{"formula": "Ti₃Ta₂NbFe₃Ru₃", "sg": "Cmm2, #35", "xc": "optB86b-vdW", "DOS within ~0.4 eV of EF [states/eV per atom]": 0.733, "degree of spin polarisation around EF [%]": 39.65, "highest spin moment of any atom [μB]": 1.071}
{"formula": "ordered Mg₂Si₀.₅Ge₀.₅O₄", "sg": "P3m1, #156", "xc": "DD-RSH-CAM", "theoretical band gap [eV]": 8.18}
{"formula": "Hf₂Mo₂C₃N", "sg": "Pmmm, #47", "xc": "PET-OMat-S (machine-learned potential)", "shear modulus (VRH average) [GPa]": 162.9, "E_VRH [GPa]": 400.9, "ν (Hill average)": 0.230, "polycrystalline P-wave velocity [km/s]": 6.528, "aggregate shear-wave velocity VS [km/s]": 3.865, "θD from elastic constants [K]": 566.4}
{"formula": "ordered Mg₀.₂₅Cd₀.₅Hg₀.₂₅Te", "sg": "Pm, #6", "case": "at 6 GPa", "xc": "GLLB-SC", "theoretical lowest direct bandgap [eV]": 1.461}
{"formula": "SrZnSb", "sg": "C2/m, #12", "xc": "PBEsol", "remark": "doubtful", "static k value": 22.7}
{"formula": "AlBAs₂", "sg": "R3m, #160", "xc": "HSE06", "volume per atom [Å^3/atom]": 18.1}
{"formula": "SnGe7C2", "sg": "I-4m2", "case": "+1% biaxial strain in the (100) plane", "xc": "r2SCAN", "strain energy [meV atom⁻¹]": 1.920, "average in-plane stress (σxx + σyy)/2 (tensile > 0) [GPa]": 1.648}
{"formula": "MnNi₂CuN", "sg": "P4/mmm, #123", "xc": "MACE-MPA-0 (machine-learned potential)", "remark": "not the ground state", "volume per atom [Å^3/atom]": 10.9}
{"formula": "LiCdCl₃", "sg": "Pm3̄m, #221", "xc": "WC", "theoretical lowest direct bandgap [eV]": 2.721}
{"formula": "YAu₂Si₂", "sg": "I4/mmm, #139", "case": "+2.25% shear strain between [110] and [001]", "xc": "r2SCAN", "remark": "without LO-TO splitting", "highest Γ-point phonon frequency [cm-1]": 484}
{"formula": "RhAg4", "sg": "I4/m", "case": "-2.4% uniaxial strain along [001]", "xc": "HSE06", "theoretical band gap [eV]": 0.00}
{"formula": "hcp Ag", "sg": "P6₃/mmc, #194", "xc": "SevenNet-l3i5 (machine-learned potential)", "volume per atom [Å^3/atom]": 18.1, "measured": "volume 17.81 Å³/atom (diffraction)"}